compound  symmetry  case  functional  remark  volume [Å³ per atom]  experiment
antiperovskite Ti3AlC  -  -  r2SCAN  -  14.5  -
L12 YPt3  Pm-3m  -  PBEsol  -  16.8  volume = 16.93 Å³/atom (diffraction)
rock-salt TiN  Fm-3m  +1% biaxial strain in the (110) plane  PBEsol  -  9.4  unstrained TiN (Fm-3m): volume = 9.49 Å³/atom (diffraction)
tetragonal lead titanate  P4mm, no. 99  -1% equibiaxial strain in (001)  PBE  doubtful: it relaxed to a cell whose proportions differ from the given one's by over 8%  14.0  unstrained PbTiO3 (P4mm): volume = 12.68 Å³/atom (298 K, diffraction)